First-principles data

Ba2CuO3 [Immm], +1% strain applied along the [001] axis
functional: r2SCAN+rVV10
atomic volume: 16.8 Å^3/atom

SnMoS3Te [P3m1]
functional: rev-vdW-DF2
atomic volume: 22.7 Å^3/atom

ordered Cs1.5Rb0.5CuAs [Pm]
functional: vdW-DF2
atomic volume: 37.3 Å^3/atom

Ga2At3 [I4_1/amd], under biaxial strain of -1.5% in the (110) plane
functional: HSE06 hybrid DFT
atomic volume: 37.1 Å^3/atom

EuNiGe3 [I4mm]
functional: SevenNet-l3i5 (machine-learned potential)
atomic volume: 18.9 Å^3/atom

A15 Cr3Ge, under biaxial strain of -3% in the (001) plane
functional: DFT-LDA
atomic volume: 10.7 Å^3/atom

CdHg2BeTe4 [I-4]
functional: SG4
atomic volume: 30.7 Å^3/atom

VNi5 [C2/m], +1% strain applied along the [001] axis
functional: r2SCAN meta-GGA
atomic volume: 10.7 Å^3/atom

CdZn3S3Te [P3m1], -1.5% uniaxial strain along [1-100]
functional: r2SCAN meta-GGA
atomic volume: 23.0 Å^3/atom

Cd6Te3S2Se [Cm]
functional: DFT (PBEsol)
atomic volume: 29.7 Å^3/atom

Hf3ScTi4As4 [I4mm]
functional: r2SCAN+SOC
atomic volume: 17.3 Å^3/atom

LaLu2In3 [P4/mmm]
functional: DFT (PBEsol)
atomic volume: 25.7 Å^3/atom

AgHg2InSe2S2 [Cm]
functional: DFT-LDA
atomic volume: 25.6 Å^3/atom

titanium ditelluride [P6_3mc]
functional: optPBE-vdW
atomic volume: 28.8 Å^3/atom
measured: TiTe2 (P-3m1): volume 26.76 Å³/atom (diffraction)

rocksalt tantalum carbide
functional: N12
atomic volume: 10.7 Å^3/atom
measured: volume 11.04 Å³/atom (diffraction)

calcium orthostannate [Pbam]
functional: DFT (PBEsol)
atomic volume: 12.9 Å^3/atom
measured: volume 13.02 Å³/atom (diffraction)

LaScO3 [P21/m]
functional: r2SCAN meta-GGA
atomic volume: 15.9 Å^3/atom
measured: LaScO3 (Pnma): volume 13.31 Å³/atom (diffraction)

Ti2WAl3 [P-3m1]
functional: r2SCAN meta-GGA
atomic volume: 15.6 Å^3/atom

Rb2CuAuO4 [Amm2]
functional: HSE06 hybrid DFT
atomic volume: 21.0 Å^3/atom

AgBi3O6 [P2/m]
functional: HSE06 hybrid DFT
atomic volume: 15.4 Å^3/atom

magnesium metaborate [C2/c]
functional: SevenNet-l3i5 (machine-learned potential)
atomic volume: 8.1 Å^3/atom

BeCdSe2 [Cm], under biaxial strain of -0.75% in the (010) plane
functional: mBEEF
atomic volume: 22.2 Å^3/atom

Fe2RuZn3 [P4/mmm]
functional: r2SCAN meta-GGA
atomic volume: 13.0 Å^3/atom

MgMnC2O6 [R-3]
functional: DFT (PBEsol)
atomic volume: 9.7 Å^3/atom